DFT results

CHGNet 0.3.0 (machine-learned potential) run on lanthanum titanium nickel oxide (La2TiNiO6) [P4/mmm, tetragonal] finished: atomic volume = 12.2 Å³/atom
PBE run on hafnium titanium vanadium oxide (HfTi2VO8) [Cm, monoclinic], under biaxial strain of -1.5% in the (001) plane finished: cell parameter a = 12.25 Å, unit cell dimension b = 3.780 Å, lattice constant c = 6.743 Å, mass per unit volume = 5.026 g/cm^3, average nearest-neighbor distance = 1.868 Å, smallest first-neighbour distance of hafnium = 1.968 Å
PET-OMat-S (machine-learned potential) run on perovskite KMgF3 [Pm-3m], +1.5% uniaxial strain along [110] finished: E_strain = 0.961 meV atom⁻¹, uniaxial stress (+ tensile, − compressive) = 1.538 GPa
PBEsol run on ordered In0.25Ga0.75N [P3m1, trigonal] finished: atomic volume = 12.3 Å³/atom
r²SCAN run on Al4PAs2Sb [P3m1] finished: incompressibility = 72 GPa
PBE run on RbOH [Cmcm], +1.5% shear strain between [010] and [001] finished: E_strain = 0.011 meV atom⁻¹, shear stress σ_s = 0.026 GPa
PBE run on rhombohedral LaAlO3 [R-3c] finished: atomic volume = 11.1 Å³/atom; vs experimental value: volume 11.05 Å³/atom (diffraction)
PBEsol run on W3C [Pnma], -2.4% biaxial strain in the (010) plane, other dimensions held finished: density of states N(E) averaged over approximately E_F ± 0.4 eV = 0.418 states/eV per atom, E_strain = 41.76 meV atom⁻¹, mean in-plane stress σ_∥ (positive = tensile) = -22.66 GPa
PET-OMat-S (machine-learned potential) run on hafnium carbide (HfC) [Fm-3m, cubic], at the lattice parameters of TiC finished: incompressibility = 521 GPa; vs experimental value: unstrained HfC (B1 NaCl, Fm-3m): bulk modulus 242 GPa (298 K)
r²SCAN run on Al2PSb [R3m] (remark: doubtful: it includes the strain energy of another functional's geometry) finished: enthalpy of formation = -0.42 eV atom⁻¹
PBEsol run on Fe-Pt-Ni compound Fe2Pt3Ni3 [P4mm, tetragonal], (001) biaxial strain, ε_∥ = +1.5%, ε_⊥ = 0 finished: density of states N(E) averaged over approximately E_F ± 0.2 eV = 0.923 states/eV per atom, spin polarization near E_F = -55.15 %, highest spin moment of any atom = 3.076 μ_B, E_strain = 8.761 meV atom⁻¹, mean in-plane stress σ_∥ (positive = tensile) = 7.370 GPa
PBE+D3(BJ) run on WS2 [P63/mmc] finished: atomic volume = 17.4 Å³/atom; vs experimental value: volume 17.68 Å³/atom (diffraction)
optB88-vdW run on titanium disulfide (TiS2) [P-3m1, trigonal], under biaxial strain of +3% in the (0001) plane finished: atomic volume = 20.1 Å³/atom; vs experimental value: unstrained TiS2 (P-3m1): volume 18.96 Å³/atom (diffraction)
PBE run on ordered Zr0.5Ti0.5N [R-3m, rhombohedral], -1.2% uniaxial deformation along [11-20] finished: cell parameter a = 3.136 Å, lattice constant c = 15.36 Å, mass per unit volume = 6.410 g/cm^3, average nearest-neighbor distance = 2.184 Å, smallest first-neighbour distance of nitrogen = 2.158 Å, longest N bond length in the first coordination shell = 2.267 Å
r²SCAN run on titanium vanadium aluminum nitride (Ti2V2AlN3) [P63mc, hexagonal] finished: computed VBM–CBM gap = 0.00 eV
PBE run on lithium vanadium fluoride (Li2VF6) [P-3m1, trigonal] finished: spin polarization near E_F = 100 %, highest spin moment of any atom = 1.089 μ_B